DFT results

With r2SCAN+rVV10, we obtain for RP-phase Sr2HfO4 (P42/ncm, zero stress, ideal RP cell axes, a ≤ b) a lattice constant a of 4.103 Å, a lattice constant b of 4.103 Å, a lattice constant c of 12.545 Å and a volume per formula unit of 105.59 Å³.
With DFT-LDA, we obtain for BaCeO3 with the perovskite structure (orthorhombic Pnma, fully relaxed, pseudocubic setting with a ≤ b ≤ c) (remark: this method missed its lab check) a lattice constant a of 4.330 Å, a lattice constant b of 4.348 Å, a lattice constant c of 4.348 Å and a volume per formula unit of 81.87 Å³.
Calculations on wurtzite AlN alloyed with Be at 8.33% of the metal sites and O at 8.33% of the non-metal sites (0 GPa, Al44Be4N44O4 quasirandom supercell, single configuration) with r2SCAN+rVV10 (remark: not checked against measurements) yield a lattice constant a of 3.090 Å and a lattice constant c of 4.928 Å.
Calculations on yttrium-doped wurtzite GaN (41.7% of cation sites) (0 GPa, Ga28Y20N48 quasirandom supercell, single configuration) with r2SCAN+rVV10 (remark: not checked against measurements) yield a lattice constant a of 3.459 Å and a lattice constant c of 5.321 Å.
Calculations on Ti-doped polar orthorhombic Hf0.5Zr0.5O2 (Pca2₁) with Ti on 6.25% of cation sites ((111) epitaxial film, -2% biaxial strain, alloy modeled by one Hf15Zr15Ti2O64 SQS) with DFT (PBEsol) (remark: not checked against measurements) yield a lattice constant a of 5.185 Å, a lattice constant b of 4.979 Å and a lattice constant c of 5.008 Å.
With r2SCAN meta-GGA, we obtain for polar orthorhombic (Pca21) HfO2 with Sr on 3.12% of the cation sites and compensating vacancies on 1.56% of the O sites ((111) film at +1% biaxial strain, one quasi-random Hf31SrO63 cell) (remark: not checked against measurements) a lattice constant a of 5.283 Å, a lattice constant b of 5.056 Å and a lattice constant c of 5.099 Å.
Calculations on orthorhombic yttrium tritelluride (YTe3) in Cmcm, no. 63 (a < c < b) with r2SCAN meta-GGA (remark: without dispersion, so weakly bound layers or chains may lie too far apart) yield a lattice constant a of 4.332 Å, a lattice constant b of 26.366 Å and a lattice constant c of 4.333 Å.
Calculations on Ruddlesden-Popper Ca4Zr3O10 (stress-free, space group P21/c, the ideal Ruddlesden-Popper cell's axes a ≤ b) with DFT-LDA (remark: this method missed its lab check; the Ruddlesden-Popper cell can't hold tilts that may lower it) yield a lattice constant a of 3.980 Å, a lattice constant b of 3.980 Å, a lattice constant c of 27.516 Å and a volume per formula unit of 217.81 Å³.
Calculations on Pca2₁ HfO2 with 3.12% Mn on cation sites, compensated by vacancies on 1.56% of O sites (0 GPa, Hf31MnO63 quasirandom supercell, single configuration) with HSE06 hybrid DFT (remark: not checked against measurements) yield a lattice constant a of 5.241 Å, a lattice constant b of 5.033 Å and a lattice constant c of 5.075 Å.
Calculations on gamma-zirconium monohydride with RPBE yield a lattice constant a of 3.260 Å and a lattice constant c of 5.032 Å. Experimentally, it has a = 3.243, c = 4.948 Å (diffraction).
With r2SCAN meta-GGA, we obtain for tetragonal diplatinum silicide (Pt2Si) in I4/mmm, no. 139 a lattice constant a of 3.9438 Å and a lattice constant c of 5.9592 Å. Experimentally, it has a = 3.933, c = 5.91 Å.
With r2SCAN meta-GGA, we obtain for rhombohedral silver orthoborate (Ag3BO3) in R32, no. 155 (remark: the lattice has imaginary phonons at 295 K in one or more functionals) a lattice constant a (hexagonal axes) of 10.072 Å and a lattice constant c (hexagonal axes) of 3.190 Å.
Calculations on rutile TiO2 with 1 La for Ti and 1 interstitial H in 16 formula units (lowest arrangement found, stress-free, space group P1, the ideal rutile cell's axes a ≤ b) with r2SCAN+rVV10 (remark: not checked against measurements; the rutile cell is partly reconstructed; the rutile cell can't hold a distortion that may lower it) yield a lattice constant a of 4.597 Å, a lattice constant b of 4.674 Å, a lattice constant c of 3.016 Å, a volume per formula unit of 32.39 Å³ and a largest deviation of a cell angle from 90° of 1.1 degrees.
Calculations on AlN:Zn,Ti (12.5 and 12.5 cat%, respectively), layered hexagonal structure with the layers fixed flat (0 GPa, Al36Zn6Ti6N48 quasirandom supercell, single configuration) with r2SCAN+rVV10 (remark: not checked against measurements) yield a lattice constant a of 3.329 Å and a lattice constant c of 4.218 Å.
Calculations on Ca2MgPt2 in Immm with RPBE yield a lattice constant a of 4.3733 Å, a lattice constant b of 5.9409 Å and a lattice constant c of 8.9389 Å.
Calculations on a (111) MgO/CaO superlattice in the rock-salt structure (space group R-3m, 1 then 1 cation planes repeated, stress-free, pseudocubic axes c ≥ b ≥ a) with r2SCAN+rVV10 (remark: not checked against measurements) yield a lattice constant a of 4.494 Å, a lattice constant b of 4.494 Å, a lattice constant c of 4.494 Å, a volume per formula unit of 22.69 Å³ and a largest deviation of a cell angle from 90° of 0.2 degrees.
With RPBE, we obtain for tetragonal Pt2CuAl in P4/mmm, no. 123 a lattice constant a of 4.020 Å and a lattice constant c of 3.565 Å.
Calculations on gadolinium-doped wurtzite AlN (16.7% of cation sites) ((0001) epitaxial film, +1% biaxial strain, alloy modeled by one Al40Gd8N48 SQS) with DFT-LDA (remark: not checked against measurements) yield a lattice constant a of 3.240 Å and a lattice constant c of 5.018 Å.
With r2SCAN+rVV10, we obtain for rutile-phase TiO2 containing 2 Al in place of Ti and 1 vacant O site per 16 formula units (lowest arrangement found, (001) film at -1% biaxial strain, space group Fmm2, the ideal rutile cell's axes a ≤ b) (remark: not checked against measurements; the rutile cell can't hold a distortion that may lower it) a lattice constant a of 4.523 Å, a lattice constant b of 4.523 Å, a lattice constant c of 2.960 Å, a volume per formula unit of 30.27 Å³ and a largest deviation of a cell angle from 90° of 1.1 degrees.
With r2SCAN+rVV10, we obtain for Ti-doped polar orthorhombic ZrO2 (Pca2₁) with Ti on 6.25% of cation sites ((111) epitaxial film, +3% biaxial strain, alloy modeled by one Zr30Ti2O64 SQS) (remark: not checked against measurements; the polar phase is strongly distorted) a lattice constant a of 5.349 Å, a lattice constant b of 5.102 Å and a lattice constant c of 5.106 Å.
Calculations on perovskite SrTiO3 with 6 Sr replaced by Ca in a supercell of 8 formula units (unstressed P42mc structure, one quasi-random configuration, a ≤ b ≤ c in pseudocubic notation) with DFT (PBEsol) (remark: not checked against measurements) yield a lattice constant a of 3.816 Å, a lattice constant b of 3.816 Å, a lattice constant c of 3.880 Å and a volume per formula unit of 56.49 Å³.
Calculations on anatase-type TiO2 with Ti-site co-doping by 2 In and 1 Mo per 8 formula units (most stable configuration found, fully relaxed cell, P1 symmetry, ideal anatase axes with a ≤ b) with r2SCAN+rVV10 (remark: not checked against measurements) yield a lattice constant a of 3.778 Å, a lattice constant b of 3.806 Å, a lattice constant c of 10.212 Å, a volume per formula unit of 36.66 Å³ and a largest deviation of a cell angle from 90° of 2.5 degrees.
With r2SCAN meta-GGA, we obtain for a random bcc W0.75Mo0.25 alloy a lattice constant a of 3.165 Å, a mean Mo-Mo bond length of 2.739 Å, a mean Mo-W bond length of 2.739 Å and a mean W-W bond length of 2.742 Å.
With DFT-LDA, we obtain for a (001) SrO/BaO superlattice in the rock-salt structure (alternating 2 and 1 cation layers, zero stress, space group I4/mmm, pseudocubic axes with a ≤ b) (remark: not checked against measurements) a lattice constant a of 5.213 Å, a lattice constant b of 5.213 Å, a lattice constant c of 5.200 Å and a volume per formula unit of 35.32 Å³.
With DFT (PBEsol), we obtain for cation-codoped polar orthorhombic HfO2 containing La (6.25% of cation sites) and Nb (6.25% of cation sites) ((001) epitaxial film, -2% biaxial strain, alloy modeled by one Hf28La2Nb2O64 SQS) (remark: not checked against measurements) a lattice constant a of 5.147 Å, a lattice constant b of 4.955 Å and a lattice constant c of 5.152 Å.
Calculations on cubic purple plague (AuAl2) in Fm-3m, no. 225 (CaF2-type) with r2SCAN meta-GGA yield a lattice constant a of 6.006 Å. Measurements on it find a = 6.01 Å (fluorite type).
Calculations on wurtzite AlN with 8.33% Zn and 8.33% Ti on the cation sublattice ((0001) epitaxial film, +3% biaxial strain, alloy modeled by one Al40Zn4Ti4N48 SQS) with DFT-LDA (remark: not checked against measurements) yield a lattice constant a of 3.213 Å and a lattice constant c of 4.823 Å.
With r2SCAN meta-GGA, we obtain for magnesium-doped wurtzite ZnO (50% of cation sites) ((0001) epitaxial film, -3% biaxial strain, alloy modeled by one Zn24Mg24O48 SQS) (remark: not checked against measurements) a lattice constant a of 3.156 Å and a lattice constant c of 5.305 Å.
With DFT-LDA, we obtain for cation-codoped polar orthorhombic HfO2 containing Sc (3.12% of cation sites) and Ta (3.12% of cation sites) (0 GPa, Hf30ScTaO64 quasirandom supercell, single configuration) (remark: not checked against measurements) a lattice constant a of 5.178 Å, a lattice constant b of 4.972 Å and a lattice constant c of 4.993 Å.
Calculations on Ce-doped rutile TiO2 (2 Ce replacing Ti in 8 formula units) (stress-free P1 structure, single quasirandom configuration, undistorted rutile axes chosen so that a ≤ b) with DFT-LDA (remark: not checked against measurements; the rutile cell is partly reconstructed) yield a lattice constant a of 4.577 Å, a lattice constant b of 4.718 Å, a lattice constant c of 3.080 Å, a volume per formula unit of 33.25 Å³ and a largest deviation of a cell angle from 90° of 1.2 degrees.
With r2SCAN meta-GGA, we obtain for AlB2-type tantalum diboride a lattice constant a of 3.0903 Å and a lattice constant c of 3.3039 Å. When it is measured, a = 3.087, c = 3.247 Å (AlB2-type hexagonal, ceramic, X-ray diffraction).
Calculations on HfO2 in the polar orthorhombic phase (space group Pca2_1, No. 29) with uncompensated V_O on 1.56% of O sites (fully relaxed Hf32O63 supercell) with HSE06 hybrid DFT (remark: not checked against measurements) yield a lattice constant a of 5.243 Å, a lattice constant b of 5.033 Å and a lattice constant c of 5.054 Å.